{"compound": "Zn₂V₃MnO₈", "space_group": "R3̄m, no. 166", "system": "+0.75% biaxial strain in the (0001) plane", "method": "GGA-PBEsol", "volume [Å^3/atom]": 10.5}
{"compound": "Ba₂Mn₂Rh₂As₃P", "space_group": "C2, no. 5", "system": "at 3 GPa", "method": "r²SCAN", "volume [Å^3/atom]": 19.7}
{"compound": "AuSn₄", "space_group": "I4₁/a, no. 88", "method": "GGA-PBEsol", "volume [Å^3/atom]": 25.2, "observed": "AuSn4 (Aea2): volume = 24.84 Å³/atom (diffraction)"}
{"compound": "2H-LiTaS₂", "space_group": "P6₃/mmc, no. 194", "system": "-1% uniaxial strain along [1-100]", "method": "GGA-PBEsol", "volume [Å^3/atom]": 15.3}
{"compound": "Tm₂O₂Se (thulium oxide selenide)", "space_group": "P3̄m1, no. 164", "method": "HSEsol", "volume [Å^3/atom]": 16.3}
{"compound": "Cr₅Ni₃", "space_group": "Cmmm, no. 65", "method": "GGA-PBEsol", "volume [Å^3/atom]": 10.8}
{"compound": "Zr₈Ru₃Pd", "space_group": "P4/mmm, no. 123", "method": "HSE", "volume [Å^3/atom]": 19.2}
{"compound": "HfTi₂Si₃", "space_group": "P1̄, no. 2", "method": "r²SCAN", "volume [Å^3/atom]": 15.5}
{"compound": "Sr₄Sn₃Si", "space_group": "Pmm2, no. 25", "system": "-3% uniaxial strain along [001]", "method": "GGA-PBEsol", "volume [Å^3/atom]": 31.5}
{"compound": "BaPdAuGa", "space_group": "R3m, no. 160", "method": "GGA-PBEsol", "volume [Å^3/atom]": 23.9}
{"compound": "Pd6SbTe2", "space_group": "I4mm", "system": "at 10 GPa", "method": "GGA-PBEsol", "volume [Å^3/atom]": 17.3}
{"compound": "Ca2TaCo4Si3", "space_group": "P-4m2", "method": "r²SCAN", "volume [Å^3/atom]": 15.3}
{"compound": "Y4SiPTe2", "space_group": "Imma", "method": "HSE", "volume [Å^3/atom]": 26.5}
{"compound": "Mg₇Se₅Te₂", "space_group": "R3m, no. 160", "system": "+2% uniaxial strain along [11-20]", "method": "r²SCAN", "volume [Å^3/atom]": 28.4}
{"compound": "Mg₂La₃Sn", "space_group": "Cmmm, no. 65", "system": "+1.2% uniaxial strain along [010]", "method": "r²SCAN", "volume [Å^3/atom]": 31.3}
{"compound": "LaIr2GaSi", "space_group": "I4mm", "method": "HSE", "volume [Å^3/atom]": 18.1}
{"compound": "Mn6C2O", "space_group": "P42/mnm", "method": "r²SCAN", "volume [Å^3/atom]": 11.0}
{"compound": "NiGaSe2", "space_group": "P-4m2", "system": "at 1.5 GPa", "method": "PET-OMat-S (machine-learned potential)", "volume [Å^3/atom]": 21.2}
{"compound": "Lu2W2C3", "space_group": "C2/m", "method": "r²SCAN", "volume [Å^3/atom]": 14.1}
{"compound": "α-elemental uranium", "method": "BEEF-vdW", "volume [Å^3/atom]": 20.2, "observed": "volume = 20.75 Å³/atom (diffraction)"}
{"compound": "CsRb₂TcO₄", "space_group": "I4̄2m, no. 121", "method": "r²SCAN", "remark": "doubtful: the cells may be in different spin or electronic states, so their differences needn't come from the stated change", "volume [Å^3/atom]": 21.7}
{"compound": "InAl₆BN₈", "space_group": "P3m1, no. 156", "method": "PET-OMat-S (machine-learned potential)", "volume [Å^3/atom]": 10.7}
{"compound": "BaTi₂O₅ (BT2)", "space_group": "C2/m, no. 12", "system": "at 12 GPa", "method": "GGA-PBEsol", "volume [Å^3/atom]": 11.6, "observed": "BaTi2O5 (C2/m) at ambient pressure: volume = 12.68 Å³/atom (diffraction)"}
{"compound": "PdAu₃Ga₆", "space_group": "P3m1, no. 156", "system": "at 4 GPa", "method": "PET-OMAD-S (machine-learned potential)", "volume [Å^3/atom]": 17.4}
{"compound": "Cd₃Hg₂Te₅", "space_group": "Imm2, no. 44", "method": "GGA-PBEsol", "volume [Å^3/atom]": 34.4}
{"compound": "Ti4Rh4Bi3As", "space_group": "P-43m", "method": "HSE", "volume [Å^3/atom]": 19.0}
{"compound": "Co₃AgAu₂Sb₆", "space_group": "R3̄, no. 148", "method": "r2SCAN+rVV10", "volume [Å^3/atom]": 19.6}
{"compound": "Ag₄In₃SbO₄S₄", "space_group": "I4mm, no. 107", "method": "r²SCAN", "volume [Å^3/atom]": 16.7}
{"compound": "Na₂VS₂F", "space_group": "C2/m, no. 12", "method": "HISS", "volume [Å^3/atom]": 16.5}
{"compound": "In₂YAl₂N₅", "space_group": "I4̄m2, no. 119", "method": "PET-OMAD-S (machine-learned potential)", "volume [Å^3/atom]": 13.7}
{"compound": "Nb₂Mo₅", "space_group": "I4/mmm, no. 139", "method": "r²SCAN", "volume [Å^3/atom]": 16.2}
{"compound": "InTlF₆", "space_group": "R3̄, no. 148", "method": "LDA", "volume [Å^3/atom]": 13.4}